{"compound": "SnSi6", "space_group": "R3m", "method": "HSE06", "computed maximum gap around the Fermi energy [eV]": 0.588, "computed highest occupied to lowest unoccupied eigenvalue gap [eV]": 0.588}
{"compound": "Y2IrPdC", "space_group": "P4/mmm", "system": "substitutional Lu on the Y site (LuY), 1 of 12 replaced", "method": "AM05", "DOS near EF (about ±0.4 eV) [states/eV per atom]": 0.418}
{"compound": "BaMnPtO6", "space_group": "P312", "system": "(11-20) face, 5.1 Å thick film", "method": "BLYP", "highest spin moment of any atom [μB]": 1.456}
{"compound": "HgSnBi2", "space_group": "R-3m", "system": "(11-20) face, 8.8 Å thick film", "method": "r2SCAN", "specific surface energy [J m-2]": 0.3}
{"compound": "CdHgZnSe3", "space_group": "Cm", "system": "(010) surface, 6.3 Å film", "method": "LDA", "computed electronic band gap [eV]": 1.4}
{"compound": "CaLa6Te8", "space_group": "I4/mmm", "system": "neutral La-site vacancy (VLa), cell size N_atoms = 30", "method": "HSE06", "remark": "doubtful", "DOS near EF (about ±0.4 eV) [states/eV per atom]": 0.253}
{"compound": "MgY2Cu2", "space_group": "P4/mbm", "system": "(100) face, 7.6 Å thick film", "method": "HISS+SOC", "workfunction [eV]": 3.3}
{"compound": "ScRhPtIn", "space_group": "I-4m2", "system": "(100) surface, 10.7 Å film", "method": "HSE12s", "workfunction [eV]": 3.9}
{"compound": "ScMnPt2", "space_group": "I4/mmm", "method": "PBEsol", "isotropic aggregate VP [km s⁻¹]": 4.554, "vt (polycrystal) [km s⁻¹]": 2.393, "θD^el [K]": 319.2}
{"compound": "Ca2AgZn3Sn4", "space_group": "C222", "system": "substitutional Ge on the Sn site (GeSn) (site 2 of 3), 1 of 12 replaced", "method": "r2SCAN", "cell parameter a [angstrom]": 6.367, "unit cell dimension b [angstrom]": 6.336, "unit-cell edge length c [angstrom]": 11.51, "average distance from the impurity site to the 4 nearest atoms [angstrom]": 2.635, "relative variation of the volume per atom [%]": -1.539}
{"compound": "TaPd3", "space_group": "P63/mmc", "experiment": "TaPd3 (I4/mmm): volume 15.01 Å³/atom (diffraction)", "method": "r2SCAN", "atomic volume [Å^3/atom]": 15}
{"compound": "hexagonal Pd2Ge", "method": "PBEsol", "bulk modulus B0 [GPa]": 175}
{"compound": "InGa6As5Sb2", "space_group": "Imm2", "method": "LDA", "computed highest occupied to lowest unoccupied eigenvalue gap [eV]": 0.037}
{"compound": "ScPt3Al2", "space_group": "P63/mmc", "system": "(10-10) face, 7.4 Å thick film", "method": "r2SCAN", "specific surface energy [J m-2]": 2.0}
{"compound": "Sn3GeSSe7", "space_group": "Cm", "system": "2D form, 1-layer-thick film", "method": "HSE06+D3", "cleavage energy Ecl [J m-2]": 0.2}
{"compound": "1T-TiS2", "method": "r2SCAN+rVV10", "computed highest occupied to lowest unoccupied eigenvalue gap [eV]": 0.130}
{"compound": "Sc6IrO12", "space_group": "R-3", "system": "neutral Ir-on-Sc antisite defect (IrSc), cell size N_atoms = 38", "method": "HSE12", "remark": "doubtful", "computed maximum gap around the Fermi energy [eV]": 1.602}
{"compound": "Ti3CuAl8", "space_group": "Imm2", "system": "neutral Al-site vacancy (VAl) (site 7 of 8), 24 atoms per supercell, pure elements as reference", "method": "LDA", "remark": "doubtful: it includes the strain energy of another functional's geometry", "E_form [eV]": 2.2}
{"compound": "Ba2NiP", "space_group": "R3m", "system": "neutral Ni-on-P antisite defect (NiP), 28 atoms per supercell, pure elements as reference", "method": "r2SCAN", "E_form [eV]": 3.0}
{"compound": "NaScS2", "space_group": "R-3m", "system": "As substituting for S, 1 in 14", "method": "PBEsol+SOC", "remark": "doubtful: the moment doesn't fit the electron count, so bands are partly filled on this k-mesh", "cell spin magnetic moment [μB]": 0.674, "highest spin moment of any atom [μB]": 0.169, "max. abs. orbital moment on a single atom [μB]": 0.058}
{"compound": "Ca4Ag3Bi", "space_group": "R-3m", "method": "r2SCAN+D3(BJ)", "remark": "doubtful: it includes the strain energy of another functional's geometry", "formation energy [eV/atom]": -0.5}
{"compound": "ZrAgZn2", "space_group": "P4/mmm", "method": "PBEsol", "DOS near EF (about ±0.4 eV) [states/eV per atom]": 0.547}
{"compound": "Sc4Pt2AgZn", "space_group": "R-3m", "method": "PBEsol", "remark": "without LO-TO splitting", "ω_max(Γ) [cm⁻¹]": 240}
{"compound": "HfTiSb", "space_group": "P4/nmm", "system": "neutral Hf-on-Sb antisite defect (HfSb), cell size N_atoms = 24", "method": "HSE06", "DOS near EF (about ±0.4 eV) [states/eV per atom]": 0.605}
{"compound": "Ni6InGa", "space_group": "P4/mmm", "system": "neutral In-on-Ni antisite (next to 4 In and 8 Ni), 32-atom cell, from the pure elements", "method": "PBEsol", "E_form [eV]": 0.7}
{"compound": "Ir6Cu6Al11Ga", "space_group": "P1", "system": "close dopant pair", "method": "PBEsol", "remark": "doubtful: the cells may differ in a second way, such as a distortion that only some of them made, so their differences needn't come from the stated change", "pair binding energy (negative = bound) [eV]": -0.180}
{"compound": "Sc4CNSe2", "space_group": "P2/m", "system": "V substituting for Sc (next to 2 C and 1 N), 1 in 16", "method": "HSE06", "substitution energy [eV]": 1.2}
{"compound": "La3Ag2", "space_group": "Fmmm", "method": "BEEF-vdW", "atomic volume [Å^3/atom]": 31}
{"compound": "Pt5CuP", "space_group": "P4/mmm", "method": "MGGAC", "DOS near EF (about ±0.4 eV) [states/eV per atom]": 0.673}
{"compound": "stannite Cu2CdSiTe4", "space_group": "I-42m", "system": "substitutional vanadium on the Cd site, 1 of 4 replaced", "method": "HSE06", "remark": "doubtful: the run may have ended in a false, metastable or unconverged electronic or spin state", "computed maximum gap around the Fermi energy [eV]": 0.457, "computed highest occupied to lowest unoccupied eigenvalue gap [eV]": 0.000}
{"compound": "YPd5Al", "space_group": "P4/mmm", "system": "substitutional Ni on the Pd site (NiPd) (12-fold site), 1 of 20 replaced", "method": "MACE-MPA-0 (machine-learned potential)", "substitution energy [eV]": 1.0}
{"compound": "TiAl2", "space_group": "C2/m", "system": "substitutional Cd on the Ti site (CdTi), 1 of 18 replaced", "method": "PET-OMat-S (machine-learned potential)", "substitution energy [eV]": 2.2}